Calculated properties

compound & symmetry & case & theory & remark & result & experiment \\
\hline
PtCu5 & Cmmm & -2% uniaxial strain along [001] & DFT (LDA) & - & calculated band gap 0.00 eV & - \\
AlRuLa2O6 & I4/m & (001) plane strained biaxially by -0.5% & DFT (PBE) & - & density of states within about 0.2 eV of the Fermi level 0.429 states/eV per atom; spin polarisation near the Fermi level -89.24 %; largest spin moment on one atom 0.680 μB & - \\
PbO & Pmn21 & - & r²SCAN0 & - & calculated band gap 3.58 eV & PbO (phase not stated): band gap = 2.0 eV \\
ordered In0.5Al0.5Sb & Cm & (100) plane strained biaxially by -1% & DFT (PBE) & - & density of states within about 0.2 eV of the Fermi level 0.431 states/eV per atom; energy relative to the unstrained cell 1.815 meV/atom; mean in-plane stress, positive in tension -0.901 GPa & - \\
ordered Mg0.5Zn0.5O & R3m & (0001) plane strained biaxially by -1.2% & DFT (PBEsol) & - & lowest optical phonon at the zone centre (negative if imaginary) 111.1 cm⁻¹; mean electronic relative permittivity 3.878; long-wavelength refractive index (mean over directions) 1.969; birefringence (extraordinary less ordinary index) -0.035 & - \\
Li5NCl2 & R-3m & -1.5% uniaxial strain along [1-100] & DFT (r2SCAN) & - & energy relative to the unstrained cell 0.801 meV/atom; uniaxial stress, positive in tension -1.290 GPa & - \\
Ta2O5 & Pmmn & - & HSE06@PBE & - & calculated smallest direct gap 4.699 eV & Ta2O5 (Amm2): band gap = 4.0 eV (powder, diffuse reflectance) \\
Ta2Si3C5 & I-4m2 & (001) plane strained biaxially by -0.8% & DFT (PBEsol) & - & strain normal to the (001) plane 0.738 % & - \\
AlN & - & - & PET-OMAD-S+D3(BJ) (machine-learned potential) & - & volume 10.3 Å³/atom & volume = 10.43 Å³/atom (diffraction) \\
Y2ScInN4 & C2/m & -2.4% uniaxial strain along [001] & DFT (PBEsol) & - & lattice constant a 10.98 Å; lattice constant b 3.371 Å; lattice constant c 5.669 Å; density 6.324 g/cm³; mean distance to the nearest neighbour 2.297 Å; shortest distance from In to its first shell of neighbours 2.336 Å & - \\
Hf2Ru3N5 & I4/mmm & - & DFT (PBE) & - & density of states within about 0.2 eV of the Fermi level 0.518 states/eV per atom; spin polarisation near the Fermi level -38.78 %; largest spin moment on one atom 0.492 μB & - \\
ordered Ga0.5Al0.5N & Cm & uniaxial strain ε = +0.5% along [010] & DFT (LDA) & - & hole mass (harmonic mean over directions) 0.596 m_e & - \\
ordered In0.2Ga0.8N & R3m & - & PET-OMAD-S (machine-learned potential) & - & bulk modulus 165 GPa & - \\
Al3InB2N6 & P3m1 & - & PET-MAD-S 1.6 (machine-learned potential) & - & volume 9.8 Å³/atom & - \\
Mo2Nb2Ge3Si5 & Amm2 & - & MACE-MPA-0 (machine-learned potential) & without LO-TO splitting & top optical phonon 354 cm-1 & - \\
Pb2SeTe & P4mm & - & GFN1-xTB (tight binding) & without LO-TO splitting & top optical phonon 150 cm-1 & - \\
Te & Pm-3m & at 1.5 GPa & DFT (r2SCAN) & - & volume 31.5 Å³/atom & Te (P3221) at ambient pressure: volume = 33.77 Å³/atom (diffraction) \\
WZ InAs & - & - & DFT (PBEsol) & without LO-TO splitting & top optical phonon 212 cm-1 & InAs (P63mc): highest zone-centre phonon = 217.2 cm⁻¹ (nanostructure, 78 K, Raman scattering) \\
ordered Ta0.5Nb0.5As & R-3m & - & PET-OMAD-S (machine-learned potential) & without LO-TO splitting & top optical phonon 236 cm-1 & - \\
Al2Fe2As2O9 & Pbam & - & DFT (r2SCAN) & - & net moment 0.00 μB/atom & - \\
Au2NiSn & Fm-3m & - & DFT (r2SCAN) & - & density of states within about 0.2 eV of the Fermi level 0.540 states/eV per atom; mean Fermi velocity 6.522 10⁵ m/s & - \\
Ti4MgO8 & R-3m & - & rSCAN & - & volume 11.2 Å³/atom & - \\
Zr3GeO8 & I-42m & uniaxial strain ε = -2% along [110] & rigid-ion Morse (force field) & - & energy relative to the unstrained cell 2.795 meV/atom; uniaxial stress, positive in tension -4.112 GPa & - \\
AlGaY2N4 & Cm & - & PET-OMat-S (machine-learned potential) & - & volume 14.8 Å³/atom & - \\